Calculated properties

When γ-TaNO (under uniaxial strain of -1.5% in the [010] direction) is calculated with DFT (PBEsol), the unit-cell parameter a is 13.15 Å, the b lattice parameter is 3.808 Å, the unit-cell edge length c is 6.717 Å, the mass density is 8.749 g/cc, the mean nearest-neighbour distance is 1.942 Å and the distance from tantalum to the closest atom in its first coordination shell is 1.910 Å. As measured, TaNO (C2/m) has a = 12.931, b = 3.874, c = 6.698 Å (powder X-ray diffraction, on the paper's own axes).
When proustite Ag₃AsS₃ is calculated with DFT (PBEsol), the unit-cell parameter a is 10.63 Å, the unit-cell edge length c is 8.778 Å, the mass density is 5.737 g/cc, the mean nearest-neighbour distance is 2.349 Å, the distance from arsenic to the closest atom in its first coordination shell is 2.301 Å and the d_max from As to its first coordination shell is 2.301 Å. In the lab, Ag3AsS3 (R3c) shows a = 10.79, c = 8.69 Å (proustite) and a density of 5.57 g/cm³ (proustite, pure).
We ran rev-vdW-DF2 on AlB₂N₃ (space group P3m1) (at a pressure of 3 GPa) and found that its unit-cell parameter a is 2.637 Å, its unit-cell edge length c is 15.95 Å, its mass density is 3.135 g/cc, its mean nearest-neighbour distance is 1.616 Å, its distance from nitrogen to the closest atom in its first coordination shell is 1.522 Å and its d_max from N to its first coordination shell is 1.855 Å.
We ran DFT (PBE) on NbWAl₁₀ (space group P312) (under biaxial strain of +0.75% in the (0001) plane) and found that its unit-cell parameter a is 4.994 Å, its unit-cell edge length c is 8.943 Å, its mass density is 4.700 g/cc, its mean nearest-neighbour distance is 2.773 Å, its distance from niobium to the closest atom in its first coordination shell is 2.806 Å and its d_max from Nb to its first coordination shell is 2.883 Å.
When GeSi₆C (space group Pm) is calculated with DFT (PBEsol), the unit-cell parameter a is 6.054 Å, the b lattice parameter is 3.625 Å, the unit-cell edge length c is 6.383 Å, the mass density is 3.001 g/cc, the mean nearest-neighbour distance is 2.145 Å and the β (conventional cell) is 90.52 °.
When K4SrSe2F2 (space group P4/mmm) (+2.4% uniaxial strain along [001]) is calculated with PBE+D3(BJ), the unit-cell parameter a is 4.703 Å, the unit-cell edge length c is 14.98 Å, the mass density is 2.206 g/cc, the mean nearest-neighbour distance is 2.766 Å, the distance from potassium to the closest atom in its first coordination shell is 2.518 Å and the d_max from K to its first coordination shell is 2.518 Å.
When Ti2NbN3 (space group Immm) (+0.75% biaxial strain in the (001) plane) is calculated with r2SCAN meta-GGA, the unit-cell parameter a is 3.051 Å, the b lattice parameter is 4.336 Å, the unit-cell edge length c is 9.106 Å, the mass density is 6.359 g/cc, the mean nearest-neighbour distance is 2.127 Å and the distance from niobium to the closest atom in its first coordination shell is 2.168 Å.
We ran DFT (PBEsol) on Pt₃Pd₃GeSi₂ (space group Amm2) (under biaxial strain of +1.2% in the (001) plane) and found that its unit-cell parameter a is 3.529 Å, its b lattice parameter is 11.45 Å, its unit-cell edge length c is 6.470 Å, its mass density is 13.13 g/cc, its mean nearest-neighbour distance is 2.457 Å and its distance from palladium to the closest atom in its first coordination shell is 2.379 Å.
When Ir3Se8 (space group R-3) is calculated with DFT (PBEsol), the unit-cell parameter a is 8.459 Å, the unit-cell edge length c is 10.22 Å, the mass density is 9.503 g/cc and the mean nearest-neighbour distance is 2.472 Å.
When CoIrNi₂Si₈ (space group R3̄m) (under uniaxial strain of -1% in the [0001] direction) is calculated with DFT (PBEsol), the unit-cell parameter a is 3.850 Å, the unit-cell edge length c is 37.44 Å, the mass density is 6.148 g/cc, the mean nearest-neighbour distance is 2.312 Å, the distance from nickel to the closest atom in its first coordination shell is 2.305 Å and the d_max from Ni to its first coordination shell is 2.351 Å.
We ran DFT (PBEsol) on ordered Ga₀.₅Al₀.₅Bi (space group P3m1) (under uniaxial strain of -1.6% in the [0001] direction) and found that its unit-cell parameter a is 4.488 Å, its unit-cell edge length c is 7.239 Å, its mass density is 6.768 g/cc, its mean nearest-neighbour distance is 2.732 Å, its distance from bismuth to the closest atom in its first coordination shell is 2.726 Å and its d_max from Bi to its first coordination shell is 2.744 Å.
When KLuS₂ (space group R3̄m) (at a pressure of 1 GPa) is calculated with DFT (PBE), the unit-cell parameter a is 3.950 Å, the unit-cell edge length c is 21.89 Å, the mass density is 4.685 g/cc, the mean nearest-neighbour distance is 2.822 Å, the distance from lutetium to the closest atom in its first coordination shell is 2.710 Å and the d_max from Lu to its first coordination shell is 2.710 Å. Experimentally, KLuS2 (R-3m) at ambient pressure has a = 3.949 Å (X-ray diffraction).
When Nb₂CN (space group P3̄m1) (under biaxial strain of +1% in the (0001) plane) is calculated with DFT (PBEsol), the unit-cell parameter a is 3.043 Å, the unit-cell edge length c is 5.396 Å, the mass density is 8.128 g/cc, the mean nearest-neighbour distance is 2.208 Å, the distance from nitrogen to the closest atom in its first coordination shell is 2.230 Å and the d_max from N to its first coordination shell is 2.230 Å.
We ran DFT (PBEsol) on Mn₃Ni₃AsP₂ (space group P6̄) and found that its unit-cell parameter a is 5.882 Å, its unit-cell edge length c is 3.424 Å, its mass density is 7.734 g/cc and its mean nearest-neighbour distance is 2.268 Å.
We ran r2SCAN meta-GGA on ScGaAl₂P₄ (space group P4/mmm) and found that its unit-cell parameter a is 3.642 Å, its unit-cell edge length c is 10.28 Å, its mass density is 3.564 g/cc, its mean nearest-neighbour distance is 2.524 Å, its distance from scandium to the closest atom in its first coordination shell is 2.575 Å and its d_max from Sc to its first coordination shell is 2.662 Å.
We ran DFT (PBEsol) on ordered ZnS₀.₅Te₀.₅ (space group P3m1) and found that its unit-cell parameter a is 4.036 Å, its unit-cell edge length c is 6.645 Å, its mass density is 5.146 g/cc and its mean nearest-neighbour distance is 2.399 Å.
We ran DFT (PBEsol) on TiCr3O6 (space group R3) (+2% uniaxial strain along [1-100]) and found that its unit-cell parameter a is 4.952 Å, its unit-cell edge length c is 13.71 Å, its mass density is 5.199 g/cc, its mean nearest-neighbour distance is 1.950 Å, its distance from chromium to the closest atom in its first coordination shell is 1.944 Å and its d_max from Cr to its first coordination shell is 2.021 Å.
We ran DFT (PBE) on B1 InSe and found that its unit-cell parameter a is 5.914 Å, its mass density is 6.222 g/cc and its mean nearest-neighbour distance is 2.957 Å. Experimentally, InSe (rhombohedral, R3m) has a density of 5.59 g/cm³.
When ordered Sn₀.₂₅Si₀.₇₅O₂ (space group P3) (under biaxial strain of -1.5% in the (0001) plane) is calculated with DFT (PBEsol), the unit-cell parameter a is 5.122 Å, the unit-cell edge length c is 9.066 Å, the mass density is 2.668 g/cc, the mean nearest-neighbour distance is 1.643 Å, the distance from oxygen to the closest atom in its first coordination shell is 1.609 Å and the d_max from O to its first coordination shell is 1.631 Å.
When Ta₂Nb₂Mo₂C₃ (space group C2/m) (under biaxial strain of +3% in the (001) plane) is calculated with DFT (PBEsol), the unit-cell parameter a is 11.39 Å, the b lattice parameter is 3.174 Å, the unit-cell edge length c is 7.051 Å, the mass density is 10.37 g/cc, the mean nearest-neighbour distance is 2.135 Å and the distance from molybdenum to the closest atom in its first coordination shell is 2.124 Å.
When CaF2-type CoSi₂ is calculated with DFT (PBEsol), the unit-cell parameter a is 5.327 Å, the mass density is 5.059 g/cc, the mean nearest-neighbour distance is 2.306 Å, the distance from silicon to the closest atom in its first coordination shell is 2.306 Å and the d_max from Si to its first coordination shell is 2.306 Å. Experiment gives CoSi2 (Fm-3m) a = 5.356 Å (CaF2 structure, 298 K) and a density of 4.94 g/cm³ (cubic, theoretical density).
We ran DFT (PBEsol) on MgCd₂ZnS₄ (space group P3m1) (under uniaxial strain of -3.6% in the [112̄0] direction) and found that its unit-cell parameter a is 4.013 Å, its unit-cell edge length c is 13.26 Å, its mass density is 4.086 g/cc, its mean nearest-neighbour distance is 2.410 Å, its distance from magnesium to the closest atom in its first coordination shell is 2.428 Å and its d_max from Mg to its first coordination shell is 2.438 Å.
We ran DFT (PBE) on TbLa₃V₈As₈ (space group P4/mmm) and found that its unit-cell parameter a is 3.812 Å and its unit-cell edge length c is 26.03 Å.
We ran DFT (PBE) on RuCoPdSi₆ (space group I4mm) (under biaxial strain of +2.4% in the (110) plane) and found that its unit-cell parameter a is 3.824 Å, its unit-cell edge length c is 18.41 Å, its mass density is 5.374 g/cc, its mean nearest-neighbour distance is 2.396 Å, its distance from ruthenium to the closest atom in its first coordination shell is 2.453 Å and its d_max from Ru to its first coordination shell is 2.491 Å.
We ran r²SCAN+D3(BJ) on Y₂Bi₂PCl (space group P3m1) and found that its unit-cell parameter a is 3.917 Å, its unit-cell edge length c is 26.12 Å, its mass density is 6.335 g/cc and its mean nearest-neighbour distance is 2.923 Å.
When V8Mn15B6 (space group Fm-3m) is calculated with DFT (PBE), the unit-cell parameter a is 10.69 Å.
We ran DFT (PBE) on Fe₂Rh₂Hg₅ (space group Fmmm) and found that its unit-cell parameter a is 5.533 Å, its b lattice parameter is 9.327 Å and its unit-cell edge length c is 28.02 Å.
We ran PBE+D3(BJ) on demicheleite-(I) (BiSI) (space group Pnma) (-1.5% uniaxial strain along [010]) and found that its unit-cell parameter a is 8.478 Å, its b lattice parameter is 4.096 Å, its unit-cell edge length c is 10.29 Å, its mass density is 6.843 g/cc, its mean nearest-neighbour distance is 2.826 Å and its distance from iodine to the closest atom in its first coordination shell is 3.219 Å. Experimentally, BiSI (Pnma) has a = 8.46, b = 4.14, c = 10.15 Å (diffraction, on the paper's own axes). Experimentally, unstrained BiSI (Pnma) has a density of 6.87 g/cm³ (298 K, X-ray).
We ran DFT (PBEsol) on CoAl (space group R-3m) and found that its unit-cell parameter a is 2.682 Å, its unit-cell edge length c is 11.51 Å, its mass density is 5.967 g/cc and its mean nearest-neighbour distance is 2.466 Å. Measurements on CoAl (Pm-3m) find a density of 6.07 g/cm³ (pycnometric).
When PbZrO₃ (space group P4mm) is calculated with DFT (PBE), the unit-cell parameter a is 4.164 Å, the unit-cell edge length c is 4.318 Å, the mass density is 7.683 g/cc, the mean nearest-neighbour distance is 2.150 Å, the distance from oxygen to the closest atom in its first coordination shell is 1.979 Å and the d_max from O to its first coordination shell is 2.108 Å. Measurements on PbZrO3 (Pbam) find a density of 8.3 g/cm³.
We ran DFT (PBE) on Mo2SbS2 (space group P21/m) (-1% uniaxial strain along [001]) and found that its unit-cell parameter a is 6.610 Å, its b lattice parameter is 3.205 Å, its unit-cell edge length c is 9.428 Å, its mass density is 6.527 g/cc, its mean nearest-neighbour distance is 2.466 Å and its distance from molybdenum to the closest atom in its first coordination shell is 2.360 Å. As measured, Mo2SbS2 (P21/m) has a = 6.509, b = 3.182, c = 9.355 Å (powder X-ray diffraction, on the paper's own axes).
We ran PBE+D3(BJ) on AuBiF₄ (space group Cmmm) and found that its unit-cell parameter a is 7.514 Å, its b lattice parameter is 8.247 Å, its unit-cell edge length c is 3.763 Å, its mass density is 6.864 g/cc and its mean nearest-neighbour distance is 2.301 Å.